First-principles data

AgO (I41/a, no. 88), +3% isotropic strain within the (100) plane / GGA-PBEsol / mean atomic volume: 13.4 Å³ per atom [expt.: unstrained AgO (I41/a): volume 13.31 Å³/atom (diffraction)]
Nb2CSb MAX phase (P63/mmc) / MACE-MPA-0 (machine-learned potential) / mean atomic volume: 16.1 Å³ per atom
Ruddlesden-Popper ZrSr2O4, under an applied pressure of 4 GPa / GGA-PBEsol / mean atomic volume: 14.8 Å³ per atom
Fe3S4 (Fd-3m, no. 227) / GGA-PBEsol / mean atomic volume: 14.3 Å³ per atom [expt.: Fe3S4 (R-3m): volume 17.13 Å³/atom (diffraction)]
L12 PtFe3 / revPBE / mean atomic volume: 13.4 Å³ per atom [expt.: volume 12.97 Å³/atom (diffraction)]
InAl2GaPAs3 (Pm), +0.5% biaxial strain in the (001) plane / GGA-PBE / mean atomic volume: 24.5 Å³ per atom
alpha-quartz GeO2 (P3221) / GGA-PBE / mean atomic volume: 14.4 Å³ per atom [expt.: volume 13.53 Å³/atom (diffraction)]
Fe3Y (R-3m, no. 166), -2.4% isotropic strain within the (0001) plane / r²SCAN / mean atomic volume: 15.2 Å³ per atom
ZnMgO2 (P3m1, no. 156) / GGA-PBE / mean atomic volume: 12.3 Å³ per atom
Sb (Pm-3m, no. 221) / PET-OMat-S (machine-learned potential) / mean atomic volume: 29.6 Å³ per atom [expt.: volume 31.55 Å³/atom (diffraction)]
SnInCu (Cm, no. 8) / GGA-PBEsol / mean atomic volume: 20.7 Å³ per atom
GeSiC2 (P-6m2, no. 187), under an applied pressure of 2 GPa / GFN1-xTB (tight binding) (remark: doubtful: it relaxed to a cell whose proportions differ from the given one's by over 8%) / mean atomic volume: 16.2 Å³ per atom
CaSrNF (R3m), +1% biaxial strain in the (0001) plane / vdW-DF-cx / mean atomic volume: 17.2 Å³ per atom
TiHfCSi (Pmn21, no. 31), +1.2% isotropic strain within the (001) plane / GGA-PBEsol / mean atomic volume: 13.8 Å³ per atom
delta-LiV2O5 (Cmcm) / DFT-LDA / mean atomic volume: 11.8 Å³ per atom [expt.: volume 12.53 Å³/atom (diffraction)]
Ru2Ti4CN (P-3m1, no. 164) / r²SCAN / mean atomic volume: 12.4 Å³ per atom
MgS (P63mc, no. 186) / PET-MAD-S 1.6 (machine-learned potential) / mean atomic volume: 22.7 Å³ per atom [expt.: MgS (Fm-3m): volume 17.61 Å³/atom (diffraction)]
YNi9Cd2 (P63/mmc) / GGA-PBE / mean atomic volume: 13.6 Å³ per atom
Pb3Si (P-4m2, no. 115) / PET-OMAD-S (machine-learned potential) / mean atomic volume: 35.3 Å³ per atom
CuNa3I4 (R-3m, no. 166), under an applied pressure of 1 GPa / MACE-MPA-0 (machine-learned potential) / mean atomic volume: 30.1 Å³ per atom
ZnNi3Si (Pm-3m, no. 221) / GGA-PBE / mean atomic volume: 14.7 Å³ per atom
Pd3Cu3Sn2 (R-3m) / GGA-PBE / mean atomic volume: 15.5 Å³ per atom
LiMoCs2F6 (Fm-3m, no. 225) / MACE-MPA-0 (machine-learned potential) / mean atomic volume: 17.8 Å³ per atom
Si2CO6 (C2, no. 5), under uniaxial strain of +1.2% in the [010] direction / DFT-LDA / mean atomic volume: 10.1 Å³ per atom